First-principles data

Ti2TaSe4 in C2/m | r²SCAN (remark: the magnetic order is undecided) | net spin moment 0.11 μ_B/atom
Na2MgGeO4 in Pc | HSE06 | E_f -2.09 eV per atom
Ba2MoO4 in I4/mmm, (001)-oriented surface | r²SCAN | γ_surf 0.51 J m-2
Mg2Ge2As3P in C2 | HSE06 with spin-orbit coupling where it matters, averaged at 300 K, over all directions | average hole effective mass (HSE06) 0.37 mₑ
In4As3P in P-43m | HSE06 | theoretical minimum direct band gap 0.66 eV | theoretical E_g^SOC 0.55 eV
KGaGeS4 in P21, (011)-oriented surface | r2SCAN+rVV10 | γ_surf 0.36 J m-2
MgZnS2 in Pna21, neutral Mg vacancy | r²SCAN | total magnetic moment change ΔM upon vacancy formation 0.00 μ_B
Co2AsTe2 in P63/mmc | r2SCAN+rVV10 | E_f -0.17 eV per atom
ThTaN3 in Pnma, gap: HSE06, wavelength: 589, thickness: 500 | r2SCAN with independent particles and HSE06's gap, at long wavelengths | static refractive index in the independent-particle approximation 3.21 | long-wavelength birefringence in the independent-particle approximation 0.027
GeSeS in I212121 | the study of doping limits (r2SCAN+rVV10, against HSE06's band edges) | p-type Fermi-level pinning energy above the valence-band maximum 0.07 eV
NdRh2P in Cmcm | r²SCAN | B_0 158 GPa
Ag16In8Al8PoSe31 in P1 | HSEsol | net spin moment 0.00 μ_B/atom
Na2ZnSiO4 (sodium zinc orthosilicate) in Pc, V(Zn)× center | r²SCAN | total magnetic moment change ΔM upon vacancy formation 2 μ_B
Li3Ca2 in Fdd2, (111)-oriented surface | r²SCAN (remark: on the Li2Ca side of (111), next to Ca and Li) | E_ads(dissociated NH3, adjacent fragments, r2SCAN) -2.01 eV
MgV4O8 in Imm2, (001)-oriented surface, on: anion, u: V 3 | r2SCAN+U with 3 eV on V | adsorption energy of atomic hydrogen on a surface anion -1.23 eV
Hg3CdTe4 in P-43m | r2SCAN+rVV10 | surface energy γ of the (001) face with its energetically favored termination 0.235 J m-2
InMo4O6 in P4/mbm | HSE06 | mass density 7.42 g/cm3
Rb2AuCd in R3m | r2SCAN+rVV10 | V/N 45.9 Å³ per atom
Bi2TiO5 in Cmc21 | r²SCAN | B_0 40 GPa
ilmenite cadmium titanate | HSE06 | theoretical band-gap energy 4.69 eV [experiment: CdTiO3 (R-3): band gap = 4.03 eV (film, 174.85 nm, UV-Vis transmission)]
ScRhTe in F-43m | r2SCAN+rVV10 | B_0 125 GPa
Zr15MnSi16 in C2 | LDA | net spin moment 0.09 μ_B/atom
MgCuSn3 in Cmmm | r²SCAN | net spin moment 0.00 μ_B/atom
Zr4PbC2 in Cmcm, (011)-oriented surface | r2SCAN+rVV10 | γ_surf 2.00 J m-2
Zr5CuSb3 in P63/mcm | r²SCAN | net spin moment 0.00 μ_B/atom
Pb16MnZr15O48 in P1, (111) surface | r²SCAN (remark: may be polar) | γ_surf 1.04 J m-2
hexagonal Mn3Ge, (0001)-oriented surface | r²SCAN | work function 4.20 eV
VMn in Pm-3m, (211)-oriented surface | r²SCAN | work function 3.92 eV
VCu2 in I4/mmm | r²SCAN | net spin moment 0.00 μ_B/atom
LiRhGe4 in I4/mcm | r2SCAN+rVV10 | degree of elongation of the equilibrium particle shape 1 | flatness of the Wulff polyhedron 1.1 | percentage of total facet area from the dominant form in the equilibrium morphology 33 % | Wulff-averaged surface energy 0.99 J m-2 | formation energy ΔE_f for a 5 nm crystallite -0.135 eV per atom | degree of sphericity of the equilibrium crystal habit 0.95
In2SeS2 in I41md, (211)-oriented surface | r²SCAN (remark: may be polar) | γ_surf 0.48 J m-2
Ti8CN2 in C2/m, dilute Co solute | r²SCAN | solution energy of Co 0.73 eV | solution energy of Co referenced to its chemical potential at saturation 1.54 eV | V(cell with one Co solute) − V(pristine cell) 5.9 Å3